We ran rev-vdW-DF2 on the point defect In_Sn in La3RhAl3Sn2 (P31m, #157) (substituted fraction x = 1/6) and found that its electronic DOS in a window of about ±0.4 eV centered on the Fermi energy is 0.490 states/eV per atom.
When a (0001) slab of BaSn3 (P63/mmc, #194) (8.1 Å thick film) is calculated with r2SCAN meta-GGA, the surface energy γ is 0.5 J/m².
We ran PET-OMat-S (machine-learned potential) on Ni8BC3 (P422) and found that its highest Gamma-point phonon wavenumber of the calculated cell is 545.1 1/cm.
When Hg substituting for Tl in KTlSe2 (I4/mcm) (1 in 8) is calculated with HSE06 hybrid DFT, the theoretical widest DOS gap near the Fermi level EF is 1.864 eV and the theoretical energy separation between the highest filled and lowest empty states is 0.000 eV.
When the point defect Si_i⁰ in ordered SrRhGe0.5Si0.5 (P4mm, #99) (24-atom supercell) is calculated with r2SCAN meta-GGA, the largest atomic shift in the host crystal is 0.169 Å.
When a (10-10)-cut slab of Y3PtIn3Sn2 (film thickness ~13 Å, plane indexed on the ordered lattice) is calculated with HSE12s+SOC, the electronic DOS in a window of about ±0.2 eV centered on the Fermi energy is 0.275 states/eV per atom.
We ran WC on the point defect Ir_Fe in Ba2RuFeO6 (Fm-3m, #225) (substituted fraction x = 1/4) (remark: not the ground state; doubtful) and found that its largest local magnetic moment (spin contribution) is 3.556 Bohr magnetons.
In the lab, UPS (P4/nmm) shows a = 3.813, c = 7.981 Å (diffraction). When UPS (P4/nmm, #129) is calculated with DFT (PBEsol), the a-axis lattice constant is 3.713 Å, the length of lattice vector c is 7.756 Å, the ρ is 9.351 g cm⁻³, the average nearest-neighbor distance ⟨dNN⟩ is 2.672 Å and the shortest interatomic distance is 2.625 Å.
As measured, PuP (Fm-3m) has a saturation moment per atom of 0.25 μB (NaCl type, approximate). When NaCl-type PuP is calculated with optB88-vdW, the total magnetic moment per atom is 2.4 Bohr magnetons per atom.
When the point defect V_Ta⁰ (6-fold site) in Ta3InB2 (P63/mmc, #194) (pure-element reservoirs, 36-atom supercell) is calculated with HSE06 hybrid DFT (remark: doubtful: it includes the strain energy of another functional's geometry), the defect formation energy is 8.5 eV.
When the (110) surface of MnCo3Al4 (P4/mmm) (6.0 Å film) is calculated with DFT (PBEsol), the surface energy γ is 2.4 J/m².
We ran r2SCAN meta-GGA on Fe2Ir5Ni2 (C2/m, #12) (remark: not the ground state) and found that its shortest interatomic distance is 2.584 Å.
When IrPtCo6Ni2 (Pm) is calculated with GAM, the volume per atom is 12 Å3/atom.
We ran BLYP on Li3PTe4 (Pmn21, #31) and found that its orientationally averaged effective hole mass (harmonic average) is 0.945 mₑ.
We ran HSE06 hybrid DFT on a (11-20) slab of Ru3PtAl4 (R-3m, #166) (10.5 Å thick film) and found that its electron work function is 4.8 eV.
Experiment gives CuInS2 (I-42d) an ionisation energy of 5.05 eV. When a (010) slab of CuInS2 (Pna21, #33) (7.7 Å thick film) is calculated with HISS, the ionization potential is 6.4 eV.
We ran r2SCAN+D3(BJ) on a free-standing 2D crystal of Sn3S4Se2 (C2/m, #12) (1L) and found that its average nearest-neighbor distance ⟨dNN⟩ is 2.596 Å, its vertical height h between the lowest and highest atoms is 3.212 Å, its a-axis lattice constant is 3.714 Å and its unit-cell edge length b is 19.26 Å.
We ran DFT (PBEsol) on ordered LaCuAl1.5Ga1.5 (C2, #5) and found that its volume per atom is 19 Å3/atom.
When the point defect Hf_Ti (site 1 of 2) in TiGeO4 (Pmmm, #47) (substituted fraction x = 1/8) is calculated with DFT (PBEsol), the substitution energy E_sub is -0.6 eV.
We ran optPBE-vdW on LaZr4Se8 (R-3m) and found that its electronic DOS in a window of about ±0.4 eV centered on the Fermi energy is 0.456 states/eV per atom.
When a (100) slab of La2NiGaSi2 (Imm2, #44) (6.2 Å thick film) is calculated with MACE-MPA-0 (machine-learned potential), the surface energy γ is 1.2 J/m².
We ran r2SCAN meta-GGA on a (100) slab of BaMg2Ge2 (I4/mmm, #139) (6.9 Å thick film) and found that its average nearest-neighbor distance ⟨dNN⟩ is 2.805 Å, its vertical distance between the film's topmost and bottommost nuclei is 4.803 Å and its shortest interatomic distance is 2.497 Å.
We ran r2SCAN meta-GGA on a (100) slab of NbVB (I4/mmm, #139) (6.6 Å thick film) and found that its average nearest-neighbor distance ⟨dNN⟩ is 2.289 Å, its vertical distance between the film's topmost and bottommost nuclei is 5.202 Å and its shortest interatomic distance is 2.172 Å.
We ran PBE0-1/3 on Zn3Mo2O9 (P21/m) and found that its theoretical widest DOS gap near the Fermi level EF is 6.060 eV and its theoretical energy separation between the highest filled and lowest empty states is 6.060 eV.